GaIn3PSb3 in Pm / DFT-HSE06 / calculated E_g^dir: 0.300 eV
MnAl (manganese aluminum) in Pm-3m, ε_[111] = -1.5%, uniaxial / PBEsol+SOC / mean density of states in a window of roughly ±0.2 eV centred on E_F: 1.044 states/eV per atom / maximum local spin moment: 1.839 μ_B / magnitude of the largest atomic orbital magnetic moment: 0.035 μ_B; vs measured: unstrained MnAl (τ, P4/mmm): ordered moment = 1.94 μB (for Mn)
MoNbBa2O6 in Fm-3m / MACE-MPA-0 (machine-learned potential) (remark: not the ground state) / mean atomic volume: 14.6 A^3/atom
In4AgCuNi6 in I4/mmm / BEEF-vdW / mean atomic volume: 15.0 A^3/atom
YbTlS2 in P63/mmc, keeping the CsYbS2 lattice / MACE-MPA-0 (machine-learned potential) / Hill shear modulus: 7.16 GPa / Hill-averaged Young's modulus: 18.28 GPa / elastic stiffness coefficient c11: 23.77 GPa / elastic stiffness coefficient c12: 10.15 GPa / elastic stiffness coefficient c13: 7.10 GPa / elastic stiffness coefficient c33: 26.62 GPa
CuRh2Pd2 in Cmcm, keeping the Ni2Pd2Cu lattice / DFT-PBEsol / calculated energy gap: 0.00 eV
hcp La in P63/mmc / DFT-HSE06 / calculated energy gap: 0.00 eV; vs measured: La (Fm-3m): band gap = 0 eV (a metal, no gap)
Co5Ti in F-43m, under biaxial strain of +2.25% in the (001) plane / mBEEF (remark: doubtful) / net magnetic moment μ: 1.18 μ_B/atom
C20H8N2S4 in P21, at 6 GPa / DFT (LDA) / directional harmonic mean hole mass ⟨1/m_h*⟩⁻¹: 1.233 m_e
Pb5Ba in P6/mmm / r2SCAN+rVV10 (remark: doubtful: it includes the strain energy of another functional's geometry) / heat of formation: -0.33 eV/atom
AlCs2H5 in P4/mmm / SevenNet-l3i5 (machine-learned potential) (remark: without LO-TO splitting) / ω_max(Γ): 1358 1/cm
NiPd5Si3 in I-4m2, -1.5% uniaxial strain along [100] / DFT-HSE06 / mean density of states in a window of roughly ±0.2 eV centred on E_F: 0.319 states/eV per atom / energy difference ΔE with respect to the unstrained lattice: 1.554 meV atom⁻¹ / stress along the uniaxial loading direction (positive for tension): 1.050 GPa
Ga2In5As7 in R3m / SG4 / mean atomic volume: 26.6 A^3/atom
HfGeSeTe3 in Cmc21, at 6 GPa / rev-vdW-DF2 / mean atomic volume: 24.7 A^3/atom
MnMg2Cl6 in C2/m, spins antiparallel between neighbouring (110) planes / rev-vdW-DF2 / mean atomic volume: 22.1 A^3/atom
Mg2LaTaO6 in R-3, +3% uniaxial strain along [11-20], other dimensions held / DFT-HSE06 / CBM effective mass: 0.84 m_e